Simulation summary

| Crystal | Symmetry | Theory | Remark | Result | lab value |
|---|---|---|---|---|---|
| CuInS2 | Pmn21 | DFT (PBEsol) | - | G_VRH 24.02 GPa; isotropic Young's modulus in the Voigt–Reuss–Hill (VRH) scheme 64.82 GPa; ν_H 0.349; v_L (polycrystal) 4.635 km s⁻¹; polycrystalline transverse sound velocity 2.230 km s⁻¹; θ_D from elastic constants 271.2 K | CuInS2 (chalcopyrite, I-42d): Debye temperature = 273 K (low-temperature limit, T to 0 K) |
| BaScSn | #129 | SevenNet-l3i5 (machine-learned potential) | doubtful: it relaxed to a cell whose proportions differ from the given one's by over 8% | G_VRH 12.38 GPa; isotropic Young's modulus in the Voigt–Reuss–Hill (VRH) scheme 31.97 GPa; C11 45.93 GPa; C12 14.11 GPa; C13 20.20 GPa; C33 30.75 GPa | - |
| Zr4Ta4Ag3Au | #107 | EAM (force field) | doubtful: it relaxed to a cell whose proportions differ from the given one's by over 8% | G_VRH 41.61 GPa; isotropic Young's modulus in the Voigt–Reuss–Hill (VRH) scheme 113.0 GPa; highest Gamma-point phonon wavenumber of the calculated cell 180.8 cm⁻¹; formation energy referenced to the P4/nmm phases of ZrTaAg and ZrTaAu -4.476 meV atom⁻¹; ν_H 0.358; v_L (polycrystal) 4.072 km s⁻¹ | - |
| HfNi3 | #221 | PET-OMat-S (machine-learned potential) | - | G_VRH 82.07 GPa; isotropic Young's modulus in the Voigt–Reuss–Hill (VRH) scheme 213.2 GPa; C11 261.7 GPa; C12 134.3 GPa; C44 97.24 GPa; ν_H 0.299 | - |
| Ca2Hf3O8 | #12 | MACE-MPA-0 (machine-learned potential) | - | G_VRH 50.22 GPa; isotropic Young's modulus in the Voigt–Reuss–Hill (VRH) scheme 132.0 GPa; ν_H 0.314; v_L (polycrystal) 5.298 km s⁻¹; polycrystalline transverse sound velocity 2.757 km s⁻¹; θ_D from elastic constants 377.7 K | - |
| Ti3Ir2ZnGaAl2 | Amm2 | SevenNet-l3i5 (machine-learned potential) | - | G_VRH 40.36 GPa; isotropic Young's modulus in the Voigt–Reuss–Hill (VRH) scheme 110.6 GPa; ν_H 0.370; v_L (polycrystal) 4.770 km s⁻¹; polycrystalline transverse sound velocity 2.165 km s⁻¹; θ_D from elastic constants 292.3 K | - |
| NaZnAsO4 | #82 | DFT (PBEsol) | - | G_VRH 16.71 GPa; isotropic Young's modulus in the Voigt–Reuss–Hill (VRH) scheme 45.09 GPa; C11 80.19 GPa; C12 38.36 GPa; C13 42.31 GPa | - |
| BaCa2Mg | Fm-3m | PET-OMat-S (machine-learned potential) | - | G_VRH 7.25 GPa; isotropic Young's modulus in the Voigt–Reuss–Hill (VRH) scheme 19.22 GPa; C11 22.13 GPa; C12 16.34 GPa; C44 13.17 GPa; ν_H 0.325 | - |
| KBa2InBr6 | #146 | MACE-MPA-0 (machine-learned potential) | - | G_VRH 4.16 GPa; isotropic Young's modulus in the Voigt–Reuss–Hill (VRH) scheme 11.50 GPa; C11 23.09 GPa; C12 16.09 GPa; C13 13.19 GPa; C33 17.52 GPa | - |
| Nb2S5 | #15 | DFT (PBEsol) | - | G_VRH 37.20 GPa; isotropic Young's modulus in the Voigt–Reuss–Hill (VRH) scheme 90.99 GPa; ν_H 0.223; v_L (polycrystal) 5.021 km s⁻¹; polycrystalline transverse sound velocity 2.998 km s⁻¹; θ_D from elastic constants 364.9 K | - |
| TaIr2Ga | #139 | MACE-MPA-0 (machine-learned potential) | - | G_VRH 100.9 GPa; isotropic Young's modulus in the Voigt–Reuss–Hill (VRH) scheme 270.3 GPa; C11 396.9 GPa; C12 254.3 GPa; C13 213.2 GPa; C33 373.8 GPa | - |
| BaSrZn2O4 | #31 | DFT (PBEsol) | - | G_VRH 48.43 GPa; isotropic Young's modulus in the Voigt–Reuss–Hill (VRH) scheme 125.5 GPa; highest Gamma-point phonon wavenumber of the calculated cell 642.5 cm⁻¹; formation energy referenced to the Pnma phases of SrZnO2 and BaZnO2 10.87 meV atom⁻¹; ν_H 0.296; v_L (polycrystal) 5.253 km s⁻¹ | - |
| SiBiS3 | P-31m | PET-OMAD-S+D3(BJ) (machine-learned potential) | - | G_VRH 14.72 GPa; isotropic Young's modulus in the Voigt–Reuss–Hill (VRH) scheme 38.56 GPa; C11 78.59 GPa; C12 36.45 GPa; C13 13.68 GPa; C33 42.62 GPa | - |
| LaYAuPd | #216 | PET-OMat-S (machine-learned potential) | - | G_VRH 4.98 GPa; isotropic Young's modulus in the Voigt–Reuss–Hill (VRH) scheme 14.62 GPa; C11 103.9 GPa; C12 61.26 GPa; C44 0.64 GPa; ν_H 0.468 | - |
| Cs2Ga2As2O | C2/m | DFT (PBEsol) | - | G_VRH 20.24 GPa; isotropic Young's modulus in the Voigt–Reuss–Hill (VRH) scheme 49.66 GPa; ν_H 0.227; v_L (polycrystal) 3.305 km s⁻¹; polycrystalline transverse sound velocity 1.965 km s⁻¹ | - |
| Ag2ScInS4 | #82 | PET-MAD-S 1.6 (machine-learned potential) | - | G_VRH 9.47 GPa; isotropic Young's modulus in the Voigt–Reuss–Hill (VRH) scheme 26.83 GPa; highest Gamma-point phonon wavenumber of the calculated cell 341.1 cm⁻¹; formation energy referenced to the I-42d phases of AgInS2 and AgScS2 2.808 meV atom⁻¹; ν_H 0.417; v_L (polycrystal) 3.949 km s⁻¹ | - |
| CaPdSn | #129 | SevenNet-l3i5 (machine-learned potential) | - | G_VRH 11.45 GPa; isotropic Young's modulus in the Voigt–Reuss–Hill (VRH) scheme 31.37 GPa; C11 60.05 GPa; C12 20.95 GPa; C13 34.68 GPa; C33 68.05 GPa | - |
| Mg3WN3 | Cmcm | PET-MAD-S 1.6 (machine-learned potential) | - | G_VRH 96.20 GPa; isotropic Young's modulus in the Voigt–Reuss–Hill (VRH) scheme 226.4 GPa; ν_H 0.177; v_L (polycrystal) 6.351 km s⁻¹; polycrystalline transverse sound velocity 3.979 km s⁻¹; θ_D from elastic constants 575.3 K | - |
| NaCuHgSiS4 | #82 | PET-MAD-S 1.6 (machine-learned potential) | - | G_VRH 18.74 GPa; isotropic Young's modulus in the Voigt–Reuss–Hill (VRH) scheme 50.65 GPa; C11 75.57 GPa; C12 48.98 GPa; C13 47.70 GPa; C33 71.55 GPa | - |
| Pt2CuAl | #65 | PET-OMAD-S (machine-learned potential) | - | G_VRH 77.40 GPa; isotropic Young's modulus in the Voigt–Reuss–Hill (VRH) scheme 205.5 GPa; relative energy vs. the P4/mmm polymorph 38.05 meV atom⁻¹; ν_H 0.327; v_L (polycrystal) 4.537 km s⁻¹; polycrystalline transverse sound velocity 2.299 km s⁻¹ | - |
| Ti2Ru3Ga | #123 | MACE-MPA-0 (machine-learned potential) | - | G_VRH 112.2 GPa; isotropic Young's modulus in the Voigt–Reuss–Hill (VRH) scheme 287.9 GPa; C11 406.4 GPa; C12 141.4 GPa; C13 120.3 GPa; C33 409.0 GPa | - |
| Hf2W3CN4 | #156 | PET-OMat-S (machine-learned potential) | - | G_VRH 189.1 GPa; isotropic Young's modulus in the Voigt–Reuss–Hill (VRH) scheme 473.5 GPa; C11 586.6 GPa; C12 170.0 GPa; C13 170.6 GPa; C33 673.5 GPa | - |
| Ba2ZrS2Te2 | #139 | DFT (PBEsol) | - | G_VRH 25.32 GPa; isotropic Young's modulus in the Voigt–Reuss–Hill (VRH) scheme 65.00 GPa; C11 115.9 GPa; C12 36.58 GPa; C13 18.03 GPa; C33 83.64 GPa | - |
| wurtzite InP | #186 | PET-OMAD-S (machine-learned potential) | - | G_VRH 29.91 GPa; isotropic Young's modulus in the Voigt–Reuss–Hill (VRH) scheme 77.56 GPa; energy difference ΔE with respect to the zincblende phase 3.19 meV atom⁻¹; ν_H 0.297; empirical-model Hv 4.516 GPa; v_L (polycrystal) 4.662 km s⁻¹ | InP (F-43m): shear modulus = 34.3 GPa (isotropic average of measured elastic constants), Young's modulus = 95 GPa (polycrystal), Poisson's ratio = 0.292 (isotropic average of measured elastic constants), microindentation hardness = 4.1 GPa, longitudinal speed of sound = 4.99 km/s |
| ZrAuPb | #187 | PET-OMAD-S (machine-learned potential) | - | G_VRH 29.59 GPa; isotropic Young's modulus in the Voigt–Reuss–Hill (VRH) scheme 81.06 GPa; C11 163.0 GPa; C12 117.8 GPa; C13 74.91 GPa; C33 112.8 GPa | - |
| rocksalt AgBr | #225 | DFT-LDA | - | G_VRH 12.50 GPa; isotropic Young's modulus in the Voigt–Reuss–Hill (VRH) scheme 35.20 GPa; C11 97.62 GPa; C12 46.77 GPa; C44 7.44 GPa; ν_H 0.408 | shear modulus = 8.8 GPa, Young's modulus = 24.7 GPa, C11 = 56.3 GPa (cubic, single crystal, 298 K), C12 = 33 GPa (single crystal, 293 K, ultrasonic), C44 = 7.3 GPa (single crystal, 298 K), Poisson's ratio = 0.399 |
| Li2MgHgSb2 | #115 | SOGGA | - | G_VRH 22.35 GPa; isotropic Young's modulus in the Voigt–Reuss–Hill (VRH) scheme 57.01 GPa; C11 77.98 GPa; C12 19.91 GPa; C13 30.11 GPa | - |
| YZnSbO | #129 | DFT (PBEsol) | - | G_VRH 28.53 GPa; isotropic Young's modulus in the Voigt–Reuss–Hill (VRH) scheme 75.96 GPa; C11 170.7 GPa; C12 33.99 GPa; C13 43.16 GPa | - |
| K2AlH5 | #123 | SevenNet-0 (machine-learned potential) | - | G_VRH 10.73 GPa; isotropic Young's modulus in the Voigt–Reuss–Hill (VRH) scheme 26.50 GPa; C11 30.06 GPa; C12 3.05 GPa; C13 8.57 GPa; C33 59.44 GPa | - |
| Ti4SiC2As | #187 | PET-OMat-S (machine-learned potential) | - | G_VRH 96.92 GPa; isotropic Young's modulus in the Voigt–Reuss–Hill (VRH) scheme 242.9 GPa; C11 251.3 GPa; C12 101.1 GPa; C13 117.1 GPa; C33 316.3 GPa | - |
| MgHg2Zn3S6 | #156 | PET-OMAD-S+D3(BJ) (machine-learned potential) | - | G_VRH 20.71 GPa; isotropic Young's modulus in the Voigt–Reuss–Hill (VRH) scheme 56.56 GPa; C11 95.74 GPa; C12 56.86 GPa; C13 50.30 GPa; C33 127.2 GPa | - |
| Sr4SnGeO8 | #12 | DFT (PBEsol) | - | G_VRH 71.33 GPa; isotropic Young's modulus in the Voigt–Reuss–Hill (VRH) scheme 180.0 GPa; ν_H 0.262; v_L (polycrystal) 6.181 km s⁻¹; polycrystalline transverse sound velocity 3.512 km s⁻¹ | - |